Crystal; Space group; System; measured; Functional; Remark; Result
LaYAsSb; R3m; point defect Sbᵢ⁰, 28-atom cell, from the pure elements; -; DFT-PBEsol; -; formation enthalpy 2.32 eV
Zr5Si3; Fmmm; Mo substituting for Zr (14-fold site), 1 in 20; -; DFT (LDA); -; electronic density of states near the Fermi level (within about 0.4 eV) 0.908 states/eV per atom
scheelite-type barium tungstate; I4₁/a; point defect Zr_W, 1 in 8; -; DFT-PBEsol; -; "cell spin magnetic moment 2 Bohr magnetons; highest spin magnetic moment among all atomic sites 0.371 Bohr magnetons"
Cu6Hf2ZrAs6; P-31m; -; -; DFT-HSE06; doubtful: it includes the strain energy of another functional's geometry; enthalpy of formation -0.58 eV/atom
PtTe5; P2/m; (100) surface, 15.3 Å film; -; DFT-PBEsol; doubtful; electronic density of states near the Fermi level (within about 0.2 eV) 0.500 states/eV per atom
NaLuPd6O8; Pm-3; neutral Pd interstitial, 32-atom cell, from the pure elements; -; DFT-PBEsol; -; formation enthalpy 4.32 eV
SrAs; Immm; (100) surface, 9.1 Å film; -; DFT-r2SCAN; -; ionization energy 2.85 eV
Sc₃Zr₂N₄; R3̄m; -; -; r2SCAN+SOC; doubtful: it includes the strain energy of another functional's geometry; enthalpy of formation -1.88 eV/atom
Zr₆FeSn₂; P6̄2m; -; -; vdW-DF3-opt1; -; electronic density of states near the Fermi level (within about 0.4 eV) 1.061 states/eV per atom
(110) TaNbCrRu surface; P4mm; 10.9 Å film; -; DFT-PBEsol; -; calculated band gap 0.00 eV
(110) Co₂Hf₃Si₄ surface; C2/m; 14.2 Å film; -; DFT-PBEsol; -; work function φ 3.91 eV
(101̄0) AuRhO₂ surface; P6₃/mmc; 5.3 Å film; -; DFT-r2SCAN; -; calculated minimum direct band gap 0.418 eV
Zr₅Rh₂Pt; Fmmm; point defect Ag_Rh, 1 in 8; -; DFT-r2SCAN; -; electronic density of states near the Fermi level (within about 0.4 eV) 1.020 states/eV per atom
orthorhombic lanthanum tantalate; -; point defect In_Ta, 1 in 4; -; DFT-HSE06; -; energy of substitution 9.73 eV
Y₂NiN₂; I4/mmm; -; -; DFT-PBEsol; -; "stiffness matrix element C33 351.8 GPa; stiffness matrix element C44 63.07 GPa; Voigt-Reuss-Hill Poisson ratio ν_VRH 0.254; speed of sound (longitudinal, polycrystalline) 6.631 km/s; v_t (polycrystal) 3.807 km/s; Debye temperature Θ_D from the average sound velocity 523.3 K"
In₅GaAl₃As₉; P1; middle pair; -; DFT-r2SCAN; doubtful: the reference from which the result counts may be unsound; energy change ΔE on forming the pair from isolated defects 0.090 eV
ScRhNi₂B; P4/mmm; point defect Vac_B⁰, 30-atom cell, from the pure elements; -; DFT-HSE06; doubtful: it includes the strain energy of another functional's geometry; formation enthalpy -0.53 eV
(001) BaPd₈P₂ surface; C2/m; 7.5 Å film; -; DFT-PBEsol; -; surface energy per unit area 1.40 J/m²
V2W; P63/mmc; -; -; r2SCAN+D3(BJ); -; electronic density of states near the Fermi level (within about 0.4 eV) 0.703 states/eV per atom
InGaZnO4; R3m; B substituting for Zn, 1 in 4; undoped InGaZnO4 (R-3m): band gap 3.27 eV (powder, optical gap); DFT-HSE06; -; "calculated maximum bandgap in the neighbourhood of the Fermi energy 2.546 eV; calculated energy of the lowest unoccupied state relative to the highest occupied state 0.000 eV"
Nb6NiCu; I4/mmm; (100) surface, 6.9 Å film; -; SevenNet-l3i5 (machine-learned potential); -; surface energy per unit area 1.78 J/m²
Ca₄Ag₁₆BiSb₃; P4̄3m; -; -; DFT-HSE06; -; calculated band gap 0.00 eV
(100) Mo₂RuTe₄ surface; P1̄; 13.8 Å film; -; HSEsol; -; ionization energy 4.91 eV
samarium oxyfluoride (SmOF); Pnma; -; -; DFT-HSE06; -; total magnetic moment per atom 1.67 μ_B/atom